Calculated properties

r²SCAN predicts that cubic NaLuRuH6 [F-43m, #216] has a cell length a of 6.884 Å, a density of 6.211 g cm⁻³ and a mean nearest-neighbour distance of 1.857 Å.

r²SCAN gives TaPt2 [Immm] a cell length a of 2.835 Å, a cell length b of 3.917 Å, a c-axis length of 8.536 Å, a density of 20.01 g cm⁻³, a mean nearest-neighbour distance of 2.791 Å and a minimum first-shell distance around Ta of 2.791 Å.

In the lab, Ca3SiO (Imma) shows a = 6.67, b = 9.43, c = 6.67 Å (powder X-ray diffraction, on the paper's own axes). HSE06 predicts that orthorhombic Ca3SiO [Imma, #74] has a cell length a of 6.645 Å, a cell length b of 9.400 Å, a c-axis length of 6.668 Å, a density of 2.620 g cm⁻³, a mean nearest-neighbour distance of 2.508 Å and a minimum first-shell distance around Ca of 2.360 Å.

HSE06 gives monoclinic In3AlSb2As2 [C2, #5] (at 1.5 GPa) a cell length a of 13.71 Å, a cell length b of 6.177 Å, a c-axis length of 6.169 Å, a density of 5.424 g cm⁻³, a mean nearest-neighbour distance of 2.573 Å and a minimum first-shell distance around As of 2.461 Å.